Computed values

The (010) facet of monoclinic ZrTiO4 (zirconium titanate) in P21/m, monoclinic (7.7 Å thick film) was studied in HSEsol, where its theoretical E_gap equals 5.37 eV. As measured, bulk ZrTiO4 (alloy, Pbcn) has a band gap of 3.65 eV (diffuse reflectance at room temperature).
Within PBE, the wurtzite indium(III) antimonide(10-10) surface (4.0 Å thick film) is found to have a theoretical E_gap of 1.08 eV. As measured, bulk InSb (zinc blende, F-43m) has a band gap of 0.24 eV.
Within r2SCAN+D3(BJ), trigonal InGaSe2 in P3m1, trigonal is found to have a theoretical E_gap of 0.75 eV.
the tetragonal CaCu2Si2(100) surface in I4/mmm, tetragonal (8.1 Å thick film) was studied in LDA, where its theoretical E_gap equals 0.00 eV.
Within HSE03, monoclinic BaPbF2ClI in Pm, monoclinic is found to have a theoretical E_gap of 4.21 eV.
Within HSE06, the α-cristobalite silicon dioxide(100) surface (7.6 Å thick film) is found to have a theoretical E_gap of 7.38 eV. In experiments on bulk SiO2 (α-quartz, P3121), the band gap is 8.9 eV.
Within PBE, the (001) surface of VW2Si6 in Immm (19.0 Å film) is found to have a theoretical E_gap of 0.00 eV.
Within PBEsol, the hexagonal Pt2Si3(0001) surface in P63/mmc, hexagonal (18.2 Å thick film) is found to have a theoretical E_gap of 0.00 eV.
trirutile magnesium tantalate was studied in HSE06@PBE, where its theoretical E_gap equals 4.80 eV. In the lab, it shows an optical gap of 4.28 eV (at an unstated temperature, from the absorption edge in transmission, on a single crystal).
The (110) facet of cubic LiAlH4 (lithium aluminium hydride) in P-43m, cubic (11.3 Å thick film) was studied in HSE06, where its theoretical E_gap equals 4.97 eV.
wurtzite gallium(III) arsenide was studied in HSE06@PBE, where its theoretical E_gap equals 1.30 eV. As measured, GaAs (sphalerite, F-43m) has a band gap of 1.42 eV (298 K).
the wurtzite zinc sulphide(10-10) surface (16.4 Å thick film) was studied in PBEsol, where its theoretical E_gap equals 2.21 eV. As measured, bulk ZnS (2H, P63mc) has a band gap of 3.91 eV (2 K, gap at Gamma).
Within LDA, the trigonal Nb2CN(10-10) surface in P-3m1, trigonal (10.4 Å thick film) is found to have a theoretical E_gap of 0.00 eV.
Within HSE06@PBE, the (11-20) surface of SiGe in P3m1 (5.9 Å film, hydrogen-capped) is found to have a theoretical E_gap of 2.11 eV. Experiment gives Si0.5Ge0.5 (alloy, amorphous) an optical gap of 1.43 eV (film, hydrogenated a-Si,Ge:H, about 50 at.% Ge, magnetron sputtered, Tauc plot).
Within PBEsol, a sheet of AlGa3P2Br2 is found to have a theoretical E_gap of 0.00 eV.
the β-lithium sulphate(001) surface in P21/c, monoclinic (7.9 Å thick film) was studied in SCAN, where its theoretical E_gap equals 6.49 eV.
Within PBEsol, the tetragonal LaSiGeTaO8(100) surface in I-4m2, tetragonal (3.5 Å thick film) is found to have a theoretical E_gap of 2.00 eV.
The (110) facet of cubic LaOF (lanthanum oxyfluoride) in F-43m, cubic (10.2 Å thick film) was studied in PBE, where its theoretical E_gap equals 3.65 eV.
Within PBEsol+SOC, the tetragonal MoGeSi(110) surface in I4mm, tetragonal (11.6 Å thick film) is found to have a theoretical E_gap of 0.00 eV.
trigonal CsRbSnF6 in P3m1, trigonal was studied in PBEsol, where its theoretical E_gap equals 5.46 eV.
Within LAK, InTe in R3m is found to have a theoretical E_gap of 0.68 eV. In the lab, InTe (I4/mcm) shows a band gap of 0.22 eV (polycrystal, optical absorption).
Within PBE, the (001) facet of iridarsenite (iridium diarsenide) (8.5 Å thick film) is found to have a theoretical E_gap of 0.00 eV. In experiments on bulk IrAs2 (arsenopyrite type, P21/c), the optical gap is 1.0 eV (powder, 298 K, approximate value, diffuse reflectance).
Si2Ge3C3 in R3m was studied in PBE0 (remark: doubtful: the step to a band edge, which was taken from another method's bands, may not hold here), where its theoretical E_gap equals 1.16 eV.
Within PBE0+D3(BJ), orthorhombic InGaP2 in Amm2, orthorhombic is found to have a theoretical E_gap of 2.49 eV. In experiments on InGaP2 (phase not stated), the band gap is 1.8 eV.
Within PBEsol, the orthorhombic In2Ga(010) surface in Fmmm, orthorhombic (4.8 Å thick film) is found to have a theoretical E_gap of 0.00 eV.
trigonal AlGa3N4 in P3m1, trigonal was studied in PBEsol, where its theoretical E_gap equals 2.31 eV. As measured, AlGa3N4 (alloy, P63mc) has a band gap of 3.95 eV (film, 106 nm, 300 K, spectroscopic ellipsometry).
the orthorhombic cadmium orthostannate(010) surface (10.0 Å thick film) was studied in LDA, where its theoretical E_gap equals 0.60 eV.
the L12 Fe3Ge(111) surface (8.3 Å thick film) was studied in PBE, where its theoretical E_gap equals 0.00 eV.
Within r2SCAN, hexagonal RuNiAl6 in P-6m2, hexagonal is found to have a theoretical E_gap of 0.00 eV.
trigonal MgAl2H8 (magnesium aluminum hydride) in P-3m1, trigonal was studied in r2SCAN, where its theoretical E_gap equals 5.17 eV.
Within r2SCAN, cubic BTO in Pm-3m, cubic is found to have a theoretical E_gap of 2.13 eV. In experiments on it, the band gap is 3.41 eV (thermal gap from high-temperature equilibrium conductivity (above 600 C), conductivity minimum vs PO2).
The (100) facet of tetragonal ZrSiSe (zirconium silicon selenide) in P4/nmm, tetragonal (9.0 Å thick film) was studied in HSE06, where its theoretical E_gap equals 0.00 eV.